hexagonal HfZrN2 (space group No. 187); r2SCAN; volume per atom: 11.8 A^3/atom
cubic As4SiS8 (space group No. 216), 4.5 GPa; PBEsol; volume per atom: 19.8 A^3/atom
triclinic C10H7F2N3O (space group No. 2), 1 GPa; rVV10; volume per atom: 9.4 A^3/atom [measured: C10H7F2N3O (P-1) at ambient pressure: volume = 10.66 Å³/atom (294 K, diffraction)]
monoclinic AgAu7CuSn2 (space group No. 8), under uniaxial strain of -1.5% in the [100] direction; PBEsol; volume per atom: 18.2 A^3/atom